Simulation summary

[r²SCAN] AlMnNb (space group No. 194): theoretical density = 6.171 g cm⁻³, avg. NN distance rNN = 2.627 angstrom, length of lattice vector a = 4.472 angstrom, lattice parameter c = 5.433 angstrom, avg. NN distance at the Mn site (11 neighbors) = 2.789 angstrom
[WC] Zr2AuCd (space group P4mm): D(E) averaged from about 0.2 eV below to about 0.2 eV above EF = 0.422 states/eV per atom, average Fermi velocity = 4.634 10⁵ m/s
[BEEF-vdW] BaSrO4 (space group Cmmm), -1% biaxial strain in the (100) plane: elastic strain energy = 1.610 meV/atom, avg. in-plane stress (+ = tension) = -1.363 GPa
[TM] 3C-aluminum nitride, uniaxially strained by -2% along [110]: volume per atom = 10.3 Å^3/atom [observed: unstrained AlN (P63mc): volume 10.43 Å³/atom (diffraction)]
[r²SCAN+D3(BJ)] tin sesquisulfide (space group No. 12): volume per atom = 23.0 Å^3/atom [observed: Sn2S3 (Pnma): volume 23.28 Å³/atom (diffraction)]
[PET-OMat-S (machine-learned potential)] Ba₂CoGa (space group No. 160), ε = +1% along [11-20], all other strain components zero: min. optical phonon freq. at Γ (imag. as negative) = 42.26 cm⁻¹
[GFN1-xTB (tight binding)] BeBrCl₃Cu₂ (space group No. 8), -2.4% equibiaxial strain in (010), other strain components zero (remark: without LO-TO splitting): highest Γ-point phonon frequency = 575 cm⁻¹
[r²SCAN] white tin (tin): ρλ figure of merit for basal-plane transport = 8.519 10⁻¹⁶ Ω m², out-of-plane (c-axis) ρλ product = 9.605 10⁻¹⁶ Ω m²
[PBEsol] BaCaO2 (space group P4/mmm): min. optical phonon freq. at Γ (imag. as negative) = -217.2 cm⁻¹
[r²SCAN] Er₂InOSc (space group No. 123): D(E) averaged from about 0.2 eV below to about 0.2 eV above EF = 1.051 states/eV per atom, spin polarization near the Fermi level = -51.91 %, maximum local spin moment = 2.651 μ_B
[PBEsol] trigonal barium disilicide (space group No. 164), uniaxially strained by -2.4% along [11-20]: resistivity ρ at 300 K = 26.6 uOhm cm
[HSE06] LiSTl (space group No. 129): computed Eg^dir = 1.975 eV
[PBEsol] Ba4Si2Se7S (space group Pm): average high-frequency dielectric constant = 5.894, mean long-wavelength refractive index = 2.428
[PBEsol+DMFT] Rh₃SbZn₂ (space group No. 164): maximum dynamically screened moment of a d shell in the paramagnetic state = 0.067 μ_B, largest instantaneous d-shell moment m_inst = 1.092 μ_B, quasiparticle mass renormalization = 1.104
[r²SCAN] ordered RbCl₀.₂₅Br₀.₇₅ (space group No. 221), uniaxially strained by -2.4% along [110]: computed electronic band gap = 4.99 eV
[r²SCAN] AlCu (space group No. 47), constrained to the PtAl lattice: D(E) averaged from about 0.2 eV below to about 0.2 eV above EF = 0.346 states/eV per atom